Calculated properties

Compound; Symmetry; Functional; Birefringence Δn; Refractive index (RI); lab value
TlSeCN; #129; r2SCAN, of the electrons alone, at long wavelengths; 0.558; 2.193; -
LiSrP; #187; HSE06, of the electrons alone, at long wavelengths; 0.238; 2.620; -
SrThBr6; #51; r2SCAN, of the electrons alone; 0.140; 2.038; -
YTeCl; #59; r2SCAN, of the electrons alone; 0.679; 2.274; -
ferruccite (NaBF4); Cmcm; HSE06, of the electrons alone, at long wavelengths; 0.007; 1.300; refractive index = 1.301 (at 589 nm, least principal value, optical mineralogy)
CsSb(OH)4; #5; HSE06, of the electrons alone, at long wavelengths; 0.120; 1.657; -
Al(SCN)Cl2; #6; r2SCAN, of the electrons alone, at long wavelengths; 0.335; 1.764; -
Ba2La2N3Br; #166; r2SCAN, of the electrons alone, at long wavelengths; 0.189; 2.664; -
KMgBr3; #63; r2SCAN, of the electrons alone; 0.025; 1.762; -
LiAsTe2; #166; r2SCAN, of the electrons alone, at long wavelengths; 1.530; 4.500; -
LuIn7P8S32; I-4; r2SCAN, of the electrons alone, at long wavelengths; 0.034; 2.298; -
trihafnium tetranitride (Hf3N4); #166; r2SCAN, of the electrons alone, at long wavelengths; 0.205; 2.968; -